Calculated properties

TaNbSi3C5 in P3m1, uniaxial strain ∥ [1-100]: -1% | HSE06 | theoretical energy band gap: 0.0 eV
NaCl-type InTe, uniaxial strain ∥ [111]: +2.4% | HSE06 | theoretical energy band gap: 0.0 eV [experimental value: unstrained InTe (tetragonal TlSe-type, I4/mcm): band gap = 0.4 eV (77 K, scanning tunnelling spectroscopy)]
IrPtNi2Al4 in I4mm, uniaxial strain ∥ [110]: +1.5% | TM | theoretical energy band gap: 0.0 eV
Sc2Ni2Ge3 in Cmcm, (001) biaxial strain, ε = -0.5% | r²SCAN | theoretical energy band gap: 0.0 eV